Simulation summary

Calculations on TlSbTeO₆ (P312) with SevenNet-0 (machine-learned potential) yield a ΔH_f of -1.2 eV/atom.
With MS-B86bl, we obtain for the (110) surface of Co3Cu (P4/mmm) (8.7 Å film) a DOS within ~0.2 eV of E_F of 0.783 states/eV per atom, a spin polarization near the Fermi level of -57.48 % and a highest spin moment of any atom of 1.937 μ_B.
Calculations on the TaCo(10-10) surface (P6₃/mmc) (12.9 Å film) with r2SCAN yield a surface energy of 3.1 J m⁻².
With PBEsol, we obtain for TlHfS₂Cl (P2₁/m) a G_Hill of 12.26 GPa, an E_Hill of 32.25 GPa, a ν (Hill average) of 0.315, a longitudinal wave speed c_L in a polycrystal of 2.689 km s⁻¹ and a transverse elastic wave velocity in the polycrystal of 1.397 km s⁻¹.
With PBEsol, we obtain for Cu2Sb-type MnAlGe (P4/nmm) a DOS within ~0.4 eV of E_F of 0.561 states/eV per atom, a spin polarization near the Fermi level of -40.18 % and a highest spin moment of any atom of 1.787 μ_B. Measurements on MnAlGe (P4/nmm) find an ordered moment of 1.4 μB (powder, for Mn, neutron diffraction).
Calculations on the MgGa₂GeN₄(100) surface (I-42m) (9.2 Å film) with HSE12 yield a calculated electronic band gap of 1.2 eV.
Calculations on La2Cu2Ga (Immm) with r²SCAN+SOC (remark: doubtful: it includes the strain energy of another functional's geometry) yield a ΔH_f of -0.3 eV/atom.
Calculations on the CrB-type LaGa(100) surface (8.9 Å film) with r²SCAN+SOC yield a work function Φ of 2.9 eV.
Calculations on Sr₄Pt₂Au (R-3m) with PET-OMat-S (machine-learned potential) yield an elastic stiffness c44 of 22.01 GPa and a ν (Hill average) of 0.299.
With optB88-vdW, we obtain for TaMo₃W₂Al₂ (I4mm) a DOS within ~0.4 eV of E_F of 0.926 states/eV per atom and a ΔE_mix vs. P4/mmm Ta₂WAl and P4/mmm Mo₂WAl of 22.52 meV/atom.
With r2SCAN, we obtain for ScCrO4 (I41/amd) a lattice parameter a of 6.768 Å, a length of lattice vector c of 6.069 Å, a mass per unit volume of 3.845 g cm⁻³, an average distance from each atom to its closest neighbor of 1.762 Å and a shortest interatomic distance d_min of 1.687 Å.
Calculations on CaRh2Ge2 (I4/mmm) with r2SCAN yield a lattice parameter a of 4.142 Å, a length of lattice vector c of 10.41 Å, a mass per unit volume of 7.275 g cm⁻³, an average distance from each atom to its closest neighbor of 2.592 Å and a shortest interatomic distance d_min of 2.437 Å.
Calculations on Ba₄S₃O (P-43m) with MACE-MPA-0 (machine-learned potential) yield a ΔH_f of -2.0 eV/atom.
Calculations on Ga substituting for Sn in cubic BaSnO3 (Pm-3m) (1 in 8) with r2SCAN yield a lattice parameter a of 4.119 Å, a ⟨d_NN⟩ (dopant site, 6-fold coordination) of 2.038 Å and a ΔV_atom/V_atom of -0.878 %.
Calculations on HfZr₆In (P4/mmm) with HISS yield a DOS within ~0.4 eV of E_F of 0.877 states/eV per atom.
Calculations on La2PAs (P4/mmm) with OFR2 (remark: doubtful: it includes the strain energy of another functional's geometry) yield a ΔH_f of -1.7 eV/atom.